DFT results

Formula, Symmetry, System, experiment, Functional, Average volume per atom [Å3/atom]
Sb2Ga2STe5, Cm, -, -, PBEsol, 33
CsZn2I5, C2, -, -, HSE06, 45
La4FeCuCo2Ge8, Cm, (001)-plane biaxial strain: -3%, -, PBEsol, 18
GaB2As2Sb, Imm2, (100)-plane biaxial strain: -0.5%, -, PBEsol, 17
PdSi, Pm-3m, -, PdSi (Pnma): volume = 14.65 Å³/atom (diffraction), PET-OMat-S (machine-learned potential), 14
Ta2PdSi2, P4/mbm, -, -, r2SCAN, 15
CdHg4S2Se3, Imm2, -, -, PET-OMAD-S (machine-learned potential), 27
HgMn6S7, I-4m2, -, -, PBEsol, 22